silver calcium tin oxide (Ag$_{2}$CaSnO$_{4}$) (P2/m, #10), using the K$_{2}$CaSnO$_{4}$ cell parameters | r2SCAN+D3(BJ) (remark: doubtful: the gap is so narrow that the bands may be crossed or inverted) | theoretical smallest direct gap 0.371 eV
C$_{18}$H$_{8}$Se$_{4}$ (P2$_{1}$/c, #14), using the C$_{18}$H$_{8}$S$_{4}$ cell parameters | HSE06+D3 | theoretical smallest direct gap 2.382 eV | reciprocal of the direction-averaged inverse hole effective mass 1.018 mₑ
lead cadmium tin sulfide (Pb$_{3}$CdSnS$_{5}$) (R3m, #160) | r2SCANh | theoretical smallest direct gap 0.936 eV
calcium lead telluride (CaPb$_{2}$Te$_{3}$) (Immm, #71), ε_[010] = +1%, uniaxial | HSE06 | theoretical smallest direct gap 1.876 eV
In$_{3}$Al$_{2}$N$_{2}$P$_{3}$ (R3m, #160), -3% (0001) biaxial strain | TPSSh | theoretical smallest direct gap 0.358 eV
Mg2HgZnS4 (Cm) | PBEsol+D3(BJ) | theoretical smallest direct gap 1.550 eV
Lu3Cu3SeS5 (P31m) | HSE06 | theoretical smallest direct gap 3.030 eV | reciprocal of the direction-averaged inverse hole effective mass 0.955 mₑ
tetragonal SrHfO3 (I4/mcm) | TASK | theoretical smallest direct gap 5.526 eV [measured: SrHfO3 (Pnma): band gap = 6.1 eV (film, spectroscopic ellipsometry)]
silver bismuth gallium sulfide (Ag$_{2}$BiGaS$_{4}$) (I$\bar{4}$2m, #121) | r2SCAN | theoretical smallest direct gap 1.204 eV
Bi$_{6}$O$_{8}$Te (R$\bar{3}$, #148) | GW (G₀W₀@HSE06) | theoretical smallest direct gap 3.069 eV | median photon energy of the optical transitions 5.848 eV
CH$_{3}$GeNO (Pnma, #62) | r2SCAN+rVV10 | theoretical smallest direct gap 5.489 eV
K2Al3 (I4/mmm), on the lattice of K2In3 | HSE06 | theoretical smallest direct gap 0.526 eV